Simulation summary

BaCaZr₂O₆ (Pmm2) | MACE-MPA-0 (machine-learned potential) (remark: without LO-TO splitting) | top optical phonon: 731 cm⁻¹
rhombohedral tungsten(IV) sulfide | SCAN | calculated band gap: 1.2 eV [experiment: optical gap = 2.07 eV (3R)]
Hf₃ZrO₈ (P4̄2m), under biaxial strain of -0.5% in the (001) plane | DFT-PBE | volume: 11 Å³ per atom
MgRuSb₂ (R3m) | PET-OMat-S (machine-learned potential) (remark: doubtful: it relaxed to a cell whose proportions differ from the given one's by over 8%) | lowest optical phonon at the zone centre (negative if imaginary): 38.73 cm⁻¹
PbCaVO₄ (I4mm) | revTPSS | density of states within about 0.2 eV of the Fermi level: 0.261 states/eV per atom | spin polarisation near the Fermi level: 85.14 % | largest spin moment on one atom: 0.905 μB
TaRuN₂ (P6̄m2) | SCAN | density of states within about 0.2 eV of the Fermi level: 0.897 states/eV per atom | mean Fermi velocity: 2.649 10⁵ m/s
Pd₃Ag₃Sn₂ (Pmm2), shear strain of +6.75% between the [010] and [100] directions | DFT-PBE | mean distance to the nearest neighbour: 2.814 Å | shortest distance from Ag to its first shell of neighbours: 2.837 Å | longest distance from Ag to its first shell of neighbours: 3.052 Å
Nb₃WC₂ (Cm), -0.5% [001] uniaxial strain | DFT-r2SCAN | longest distance from C to its first shell of neighbours: 2.204 Å | mean transverse strain: 0.129 %
body-centered cubic molybdenum | DFT-PBEsol | density of states within about 0.2 eV of the Fermi level: 0.599 states/eV per atom | mean Fermi velocity: 8.194 10⁵ m/s | shear modulus (Hill average): 130.2 GPa | Young's modulus (Hill average): 339.1 GPa | elastic constant C11: 505.7 GPa | elastic constant C12: 176.4 GPa [experiment: shear modulus = 125.1 GPa (ultrasonic interferometry), Young's modulus = 324 GPa (bcc), C11 = 463.7 GPa (single crystal, 273 K), C12 = 172.7 GPa (single crystal)]
SnPbGa2P2As2 (Cm) | DFT-PBEsol | volume: 21 Å³ per atom
monoclinic Ba₂BiTaO₆ | DFT-PBEsol | energy relative to the Amm2 structure: -124.7 meV/atom
InGa₃Se₃S (P3m1), under biaxial strain of +2% in the (0001) plane | HSE06@PBE | calculated smallest direct gap: 0.931 eV
TiW₂B₆ (R3̄m) | DFT-PBEsol | volume: 9 Å³ per atom
CdVBiO₆ (P1̄) | DFT (LDA) | calculated band gap: 0.7 eV
MoSeTe, isolated sheet | DFT-PBEsol | mean in-plane Young's modulus of the sheet: 111.6 N/m
CuNi₃Ag₂Sn₂ (Pmm2) | DFT-PBE | density: 9.416 g/cm³ | mean distance to the nearest neighbour: 2.643 Å | lattice constant a: 4.149 Å | lattice constant b: 4.207 Å | lattice constant c: 6.999 Å | mean distance from the Cu site to its 12 nearest neighbours: 2.759 Å
YScGa2N4 (R3m) | optB88-vdW | hole mass (harmonic mean over directions): 0.525 m_e
Hf3Zr3N4 (Cm), +2% uniaxial strain along [001], other dimensions held | DFT-PBEsol | density of states within about 0.2 eV of the Fermi level: 0.453 states/eV per atom | energy relative to the unstrained cell: 6.322 meV/atom | uniaxial stress, positive in tension: 7.491 GPa
PbMgSSe (P3m1) | DFT-PBE | mean electron mass: 0.44 electron masses
monoclinic indium(II) selenide, +0.75% [010] uniaxial strain | DFT-PBE | calculated smallest direct gap: 0.956 eV [experiment: unstrained InSe (layered): smallest direct gap = 1.42 eV (optical)]
HfTi₃O₈ (Immm), under biaxial strain of +2.25% in the (001) plane | DFT-PBEsol (remark: without LO-TO splitting) | top optical phonon: 776 cm⁻¹
Ta₃AlC₂ MAX phase | DFT-r2SCAN | energy of formation: -0.7 eV per atom
Na₂CrMnO₄ (C2/c) | PBE+U | volume: 11 Å³ per atom
Hf2N2O (Cm), +2.25% shear strain between [010] and [100] | DFT-PBE | mean electron mass: 1.25 electron masses
sodium nitrite (NaNO₂) (Imm2), shear strain of +3% between the [001] and [100] directions | DFT-PBEsol | energy relative to the unstrained cell: 0.183 meV/atom | shear stress: 0.148 GPa
Ru₂PtCuAl₂ (P4/mmm) | DFT-PBE (remark: doubtful) | Drude plasma energy (along c): 3.877 eV | resistivity times mean free path, ρλ (along c): 15.83 10⁻¹⁶ Ω m²
IrRhPd2 (C2/m), -3% uniaxial strain along [001], other dimensions held | DFT-PBEsol | density of states within about 0.2 eV of the Fermi level: 1.408 states/eV per atom | mean Fermi velocity: 3.510 10⁵ m/s | energy relative to the unstrained cell: 19.56 meV/atom | uniaxial stress, positive in tension: -15.46 GPa
rutile GeO2 (P42/mnm) | HSE06@PBE | calculated smallest direct gap: 3.420 eV [experiment: band gap = 4.68 eV (rutile)]
GeSi4C7 (P-6), +2.25% shear strain between [11-20] and [1-100] | PBE+D3 (remark: doubtful: the gap is so narrow that the bands may be inverted) | hole mass (harmonic mean over directions): 0.232 m_e
Mg₂YNbO₆ (Cc) | MACE-MPA-0 (machine-learned potential) | volume: 14 Å³ per atom
LaBaAlTiO₆ (F4̄3m) | DFT-r2SCAN | density: 6.283 g/cm³ | mean distance to the nearest neighbour: 2.095 Å | lattice constant a: 7.789 Å | mean distance from the Ba site to its 12 nearest neighbours: 2.754 Å
zinc-blende SiGe, under biaxial strain of -2.25% in the (001) plane, other dimensions fixed | GFN1-xTB (tight binding) | calculated band gap: 0.2 eV [experiment: Si0.5Ge0.5 (alloy, amorphous): optical gap = 1.43 eV (film, hydrogenated a-Si,Ge:H, about 50 at.% Ge, magnetron sputtered, Tauc plot)]